First-principles data

crystal & space group & case & theory & remark & result & expt. \\
\hline
orthorhombic ordered Sc0.75In0.25N & Pmmm & - & HSEsol & - & theoretical band gap 1.74 eV & - \\
monoclinic W2MoGe2Si4 & Cm & -4.5% uniaxial strain along [010], other dimensions held & PBEsol & - & density of states within about 0.2 eV of the Fermi level 0.174 states/eV per atom; energy relative to the unstrained cell 38.77 meV/atom; uniaxial stress, positive in tension -20.67 GPa & - \\
CuAsPCl & P3m1 & on the lattice of CuSbPCl & PBE+D3(BJ) & - & mean distance to the nearest neighbour 2.497 Å; mean distance from the As site to its 4 nearest neighbours 2.555 Å & - \\
orthorhombic Pd4PbSi & Pmmn & - & r2SCAN & - & density of states within about 0.4 eV of the Fermi level 0.464 states/eV per atom & - \\
orthorhombic Mo3ReS8 & Imm2 & -1% biaxial strain in the (010) plane & GFN1-xTB (tight binding) & doubtful: it relaxed to a cell whose proportions differ from the given one's by over 8% & volume 17.4 Å³ per atom & - \\
monoclinic Cs3Cu8Se6 & C2/m & -0.5% biaxial strain in the (001) plane & PBEsol & doubtful & density of states within about 0.4 eV of the Fermi level 0.234 states/eV per atom & - \\
Ge7Si & Cmm2 & +2% biaxial strain in the (001) plane & r2SCAN & - & volume 23.1 Å³ per atom & - \\
Ag2Ni3Sn2 & Cm & -1.5% biaxial strain in the (010) plane & LAK & - & density of states within about 0.2 eV of the Fermi level 0.556 states/eV per atom & - \\
tetragonal NaSr2SiI & P4mm & +4.5% shear strain between [100] and [001] & PET-MAD-S 1.6 (machine-learned potential) & without LO-TO splitting & top optical phonon 276 cm⁻¹ & - \\
cubic perovskite strontium hafnium oxide & - & - & LDA & doubtful & hole mass (harmonic mean over directions) 1.176 m_e & - \\
monoclinic Ge2SiN4 & Cc & -2% uniaxial strain along [010] & r2SCAN & - & theoretical smallest direct gap 3.323 eV & - \\
tetragonal ordered Sn0.5Ge0.5 & I-4m2 & at 2 GPa & LDA & - & volume 22.0 Å³ per atom & - \\
L12 TiPd3 & Pm-3m & - & MACE-MPA-0 (machine-learned potential) & - & volume 15.1 Å³ per atom & volume = 13.94 Å³/atom (diffraction) \\
δ-tungsten mononitride & - & +0.8% biaxial strain in the (0001) plane & PBEsol & without LO-TO splitting & top optical phonon 476 cm⁻¹ & - \\
monoclinic Fe4Ni & C2/m & - & PBEsol & doubtful: it includes the strain energy of another functional's geometry & energy of formation 0.10 eV per atom & - \\
cubic Tl3CeF6 & Fm-3m & at 1.5 GPa & PBEsol & - & net moment 0.08 μB per atom & - \\